{"formula": "PrB6", "sg": "Pm-3m", "experiment": "volume = 10.00 Å³/atom (diffraction)", "xc": "PBE0", "cell volume per atom [Å³ per atom]": 10}
{"formula": "Ag2KS4Sb", "sg": "No. 121", "experiment": "a = 6.886, c = 8.438 Å (diffraction)", "xc": "r²SCAN-L", "a [Å]": 6.904, "unit cell dimension c [Å]": 8.540}
{"formula": "rhombohedral TiF3", "sg": "R-3c", "experiment": "volume = 14.53 Å³/atom (diffraction)", "xc": "BEEF-vdW", "cell volume per atom [Å³ per atom]": 16}
{"formula": "dimorphite (tetraarsenic trisulfide)", "experiment": "bulk modulus = 17 GPa (β, 298 K, isothermal)", "xc": "optB86b-vdW", "bulk modulus K [GPa]": 11}
{"formula": "Ba3Ho2P4S16", "sg": "Pbcn", "experiment": "volume = 24.58 Å³/atom (293 K, diffraction)", "xc": "revPBE", "cell volume per atom [Å³ per atom]": 27}
{"formula": "SbTeI (antimony telluroiodide)", "sg": "No. 12", "experiment": "a = 13.698, b = 4.229, c = 9.191 Å (monoclinic, single crystal, single-crystal XRD, on the paper's own axes)", "xc": "BEEF-vdW", "a [Å]": 14.881, "lattice parameter b [Å]": 4.346, "unit cell dimension c [Å]": 9.876, "angle between the a and c axes [degrees]": 130.49}
{"formula": "CeB6", "sg": "Pm-3m", "experiment": "ordered moment = 0.7 μB (CaB6 type, for Ce, 1.3 K)", "xc": "HSE06+D3", "spin magnetic moment μ_S on the cerium atom [μB]": 0.99}
{"formula": "corundum-type Mg4O9Ta2", "experiment": "a = 5.165, c = 14.046 Å (diffraction)", "xc": "vdW-DF3-opt2", "a [Å]": 5.173, "unit cell dimension c [Å]": 14.064}
{"formula": "AlBeHO5Si", "sg": "No. 14", "experiment": "bulk modulus = 159 GPa (euclase, single crystal, isothermal, pressure derivative assumed 4, static compression)", "xc": "HSE06+D3", "bulk modulus K [GPa]": 160}
{"formula": "K3B6O10Cl (KBOC)", "sg": "No. 160", "xc": "DFT-HSE06", "enthalpy of formation [eV/atom]": -2.5}
{"formula": "NiO", "sg": "Fm-3m", "experiment": "static permittivity = 12 (NaCl type)", "xc": "r²SCAN+U, with HSE06's ε∞", "remark": "with the DFT code's ε∞", "static dielectric constant κ": 11}
{"formula": "zinc-blende aluminum arsenide", "experiment": "bulk modulus = 74 GPa (zincblende)", "xc": "r²SCAN, Reuss's bound at 300 K", "bulk modulus K [GPa]": 74}